First-principles data

crystal, symmetry, system, method, cell volume per atom [Å³/atom], experiment
orthorhombic tridymite (SiO2), C2221, +0.8% uniaxial strain along [100], BKS (force field), 15, unstrained SiO2 (C2221): volume = 15.08 Å³/atom (diffraction)